DFT results

[GGA-PBEsol] anti-K2NiF4-type OSb2Sr4: directional harmonic mean hole mass ⟨1/m_h*⟩⁻¹ = 0.260 mₑ
[PET-OMat-S (machine-learned potential)] zirconium tantalum molybdenum carbide (Zr2Ta2MoC5) (Imm2): lowest ω_opt(Γ) (< 0 if imaginary) = 65.04 cm-1
[r²SCAN] Y2RhSn intermetallic (P2_1/m), (100) surface plane, 11.6 Å thick: density of states within about 0.2 eV of the Fermi energy = 0.681 states/eV per atom
[HSE] cadmium tin telluride (CdSn4Te5) (I4), (100) surface plane, 9.8 Å thick: EA = 3.86 eV
[GGA-PBEsol] As4SSc5 (100) (I4/m), 8.5 Å thick: calculated bandgap energy = 0.00 eV
[r²SCAN] VWSn intermetallic (I4/mmm): unit-cell edge length a = 3.183 Å, unit cell dimension c = 21.23 Å, mass density = 10.91 g/cm3, mean nearest-neighbour distance = 2.698 Å, minimum nearest-neighbour distance = 2.640 Å
[r2SCAN50] stishovite (silica), Na substitutional on Si (Na_{Si}), 6.25% Na-doped: calculated width of the largest electronic gap close to E_F = 6.513 eV, calculated occupied-unoccupied gap = 1.137 eV, net μ_spin per cell = 3 μB, largest single-site spin moment (m_max) = 0.579 μB [lab value: undoped SiO2 (P42/mnm): optical gap = 8.75 eV (single crystal, 290 K, optical absorption threshold)]
[HSE] NaP2S6Y (P-1), neutral P-on-S antisite (P_{S}) (site 5 of 6), vs. pure elements, 40 atoms/cell (remark: doubtful: it includes the strain energy of another functional's geometry): E_f = 2.23 eV
[GGA-PBEsol] ScCoSn4 (Fmmm), Zn substituting for Co, 1 in 4: density of states within about 0.4 eV of the Fermi energy = 0.586 states/eV per atom
[PET-MAD-S 1.6 (machine-learned potential)] strontium bismuth fluoride (Sr2BiF2) (I4/mmm): E_f = -2.98 eV per atom
[r²SCAN] Pt7Ni2 intermetallic (P-31m): unit-cell edge length a = 4.761 Å, unit cell dimension c = 6.675 Å
[r²SCAN] GeSi6C (R3m), P substituting for Ge, 1 in 4: unit-cell edge length a = 3.727 Å, unit cell dimension c = 36.12 Å, ⟨d_NN⟩ (dopant site, 4-fold coordination) = 2.064 Å, relative change in mean atomic volume = -0.217 %